Calculated properties

[MACE-MPA-0 (machine-learned potential)] CaFeBiHfO6 (R3) (remark: not the ground state): bulk modulus K = 133 GPa
[PET-OMat-S (machine-learned potential)] orthorhombic Be2CdS2Se (Imm2): bulk modulus K = 70 GPa
[GGA-PBEsol] orthorhombic ordered GeSe0.75Te0.25 (Cmmm): bulk modulus K = 63 GPa [experimental value: GeSe0.75Te0.25 (alloy, P63mc): bulk modulus 20 GPa (synchrotron powder XRD in a diamond anvil cell)]
[GGA-PBEsol] tetragonal WHfO4 (I41md): bulk modulus K = 254 GPa
[r²SCAN] monoclinic Al2GaYN4 (Cm): bulk modulus K = 166 GPa
[PET-MAD-S 1.6 (machine-learned potential)] cubic AlScF6 (Fm-3m): bulk modulus K = 109 GPa
[PET-OMat-S (machine-learned potential)] orthorhombic V3ZrB4 (Pmm2): bulk modulus K = 226 GPa
[PET-OMAD-S (machine-learned potential)] tetragonal In3AgP2Se2 (P-4m2): bulk modulus K = 59 GPa
[GGA-PBEsol] IrPtSi (F-43m): bulk modulus K = 261 GPa
[HSE] orthorhombic NiPtIrTi (Pmmm) (remark: doubtful: the cells may be in different spin or electronic states, so their differences needn't come from the stated change): bulk modulus K = 268 GPa
[HSE] tetragonal Cu3BS4 (I-42m): bulk modulus K = 96 GPa
[PET-OMAD-S+D3(BJ) (machine-learned potential)] Li2MgHfSe4 (P2/m): bulk modulus K = 51 GPa
[GGA-PBEsol] tetragonal Al4CuNi3 (P4/mmm): bulk modulus K = 162 GPa
[GGA-PBEsol] hexagonal GaAgTi6 (P-6m2): bulk modulus K = 126 GPa
[GGA-PBEsol] LiTiRhGe (F-43m): bulk modulus K = 156 GPa
[GGA-PBEsol] tetragonal Ir6RuZr (P4/mmm): bulk modulus K = 326 GPa
[HSE] monoclinic PtTa4 (C2/m): bulk modulus K = 223 GPa
[SevenNet-l3i5 (machine-learned potential)] Y3Ag2Al (P4/mmm): bulk modulus K = 68 GPa
[HSE12s] trigonal In3RhPd2 (P-3m1): bulk modulus K = 144 GPa
[GGA-PBEsol] rhombohedral MoTiCN (R-3m): bulk modulus K = 321 GPa
[PET-OMAD-S (machine-learned potential)] CaCu2P2 (P-3m1): bulk modulus K = 81 GPa
[Stillinger-Weber (force field)] tetragonal ordered HgS0.25Se0.5Te0.25 (P-4m2): bulk modulus K = 51 GPa
[GGA-PBEsol] Y2ZrN3 (P-3m1): bulk modulus K = 203 GPa
[MACE-MPA-0 (machine-learned potential)] orthorhombic B4Al2N3P3 (C222) (remark: doubtful: it relaxed to a cell whose proportions differ from the given one's by over 8%): bulk modulus K = 141 GPa
[HSE] cubic PtZr3 (Pm-3n): bulk modulus K = 140 GPa
[rVV10] monoclinic BiSc3Se4Cl4 (Cm): bulk modulus K = 27 GPa
[GGA-PBEsol] trigonal ordered In0.5Ga0.5Sb (P3m1): bulk modulus K = 46 GPa
[GGA-PBEsol] tetragonal VY2PO8 (I-4m2): bulk modulus K = 140 GPa
[rVV10] monoclinic Ti3S5Se (Cm): bulk modulus K = 41 GPa
[SevenNet-0 (machine-learned potential)] hexagonal Ta2SiC (P63/mmc): bulk modulus K = 230 GPa
[PET-OMat-S+D3(BJ) (machine-learned potential)] rhombohedral Al6InP7 (R3m): bulk modulus K = 84 GPa
[EAM (force field)] rhombohedral Ag3Co2 (R-3m): bulk modulus K = 143 GPa